| Compound | Symmetry | System | Method | Remark | Result | expt. |
|---|---|---|---|---|---|---|
| rhombohedral Sb2Te3 | - | - | r²SCAN+rVV10 | - | computed lowest direct bandgap 0.29 eV | - |
| AlB2Fe2 MAB phase | - | (1 0 1) face | DFT-r2SCAN | - | work function Φ 4.8 eV | - |
| GaO6Ti3 | Pmma | - | r²SCAN+U | - | computed VBM–CBM gap 0.0 eV | - |
| GaMn8Ni6Sb8Zn | F-43m | - | DFT-r2SCAN | - | magnetic moment per atom 1.5 μB/atom | - |
| Po2Sb2Se | R-3m | - | rev-vdW-DF2 | - | magnetic moment per atom 0.0 μB/atom | - |
| CNTa3 | P3m1 | (0001) face | DFT-r2SCAN | - | surface energy 2.3 J/m^2 | - |
| Ag15Ga10P13 | P3 | no spin | r²SCAN+rVV10 | - | mean atomic volume 19 Å³/atom | - |
| CoCuF7Sc | P1 | - | r²SCAN+U | - | crystallographic density Dx 4.08 g/cm³; signed distance to the hull of all other phases (positive above) 22 meV per atom | - |
| Co3SiSn | Amm2 | - | DFT-r2SCAN | - | mean atomic volume 15 Å³/atom | - |
| Ir5O2TaTh2 | I4/mmm | - | DFT-r2SCAN | - | magnetic moment per atom 0.0 μB/atom | - |
| MnO5SiSr | Pnma | - | r²SCAN+U | - | crystallographic density Dx 4.81 g/cm³ | - |
| C3La3Mn2 | I4/mmm | - | DFT-r2SCAN | - | crystallographic density Dx 5.95 g/cm³; signed distance to the hull of all other phases (positive above) 161 meV per atom; cohesive energy Ec 5.23 eV per atom; density of states at the Fermi level 0.53 per eV per atom | - |
| LaMn2NP | Cmcm | - | DFT-r2SCAN | - | shear elastic modulus 81 GPa; modulus of elasticity in tension 194 GPa | - |
| CrSCl | I41/a | (101) surface | r²SCAN+rVV10 | - | IP 6.5 eV | - |
| Gd2Mg2O5 | P-3m1 | - | DFT-r2SCAN | - | E_form -3.3 eV per atom | - |
| BeFeS2 | R3m | - | DFT-r2SCAN | - | mean atomic volume 17 Å³/atom | - |
| Co3Pd | P63/mmc | - | DFT-r2SCAN | - | crystallographic density Dx 9.89 g/cm³; signed distance to the hull of all other phases (positive above) 24 meV per atom; cohesive energy Ec 4.56 eV per atom; density of states at the Fermi level 0.44 per eV per atom | - |
| CrISe | I41md | - | r²SCAN+rVV10 | - | crystallographic density Dx 5.52 g/cm³; cohesive energy Ec 3.34 eV per atom | - |
| Fe2Ga2Mn6SiTi6V | C2/m | - | DFT-r2SCAN | - | shear elastic modulus 86 GPa; modulus of elasticity in tension 203 GPa | - |
| N4NaTaW | Pnma | - | r²SCAN+rVV10 | - | E_form -0.9 eV per atom | - |
| NiP2Se7 | C2/c | - | r²SCAN+rVV10 | - | crystallographic density Dx 3.72 g/cm³; cohesive energy Ec 3.13 eV per atom | - |
| Te5Ti4 | C2/m | - | r²SCAN+rVV10 | the magnetic order is undecided | magnetic moment per atom 0.0 μB/atom | - |
| H6K2MnNa | P-3m1 | - | DFT-r2SCAN | - | mean atomic volume 16 Å³/atom | - |
| AsAuBi2Th4 | P4/mmm | - | r²SCAN+rVV10 | - | crystallographic density Dx 12.20 g/cm³; signed distance to the hull of all other phases (positive above) 268 meV per atom; cohesive energy Ec 5.37 eV per atom; density of states at the Fermi level 0.67 per eV per atom | - |
| O2V | Fd-3m | - | DFT-HSE06 | - | E_form -2.5 eV per atom | V2O4 (P21/c): formation enthalpy = -1427.2 kJ/mol (single crystal, 298.15 K, combustion calorimetry) |
| Cr4CuS8V | F-43m | (3 1 1) face | DFT-r2SCAN | - | surface energy 0.8 J/m^2 | - |
| O4Zn2Zr | Pc | - | DFT-r2SCAN | - | crystallographic density Dx 5.83 g/cm³; signed distance to the hull of all other phases (positive above) 36 meV per atom; cohesive energy Ec 5.36 eV per atom | - |
| CoFeSiTi | F-43m | - | DFT-r2SCAN | - | magnetic moment per atom 0.0 μB/atom | saturation moment per atom = 0.3108 μB (magnetometry) |
| O12V6W | R-3 | (0001) face | DFT-r2SCAN | - | IP 5.0 eV | - |
| Cs2Au2Sn | P42/mmc | - | DFT-r2SCAN | - | E_form -0.3 eV per atom | - |
| RuIrTaSe6 | Pmn21 | - | r²SCAN+rVV10 | - | crystallographic density Dx 8.17 g/cm³; signed distance to the hull of all other phases (positive above) 47 meV per atom; cohesive energy Ec 4.95 eV per atom | - |
| CrFe6Ge2Mo3 | P3m1 | - | DFT-r2SCAN | - | incompressibility 197 GPa | - |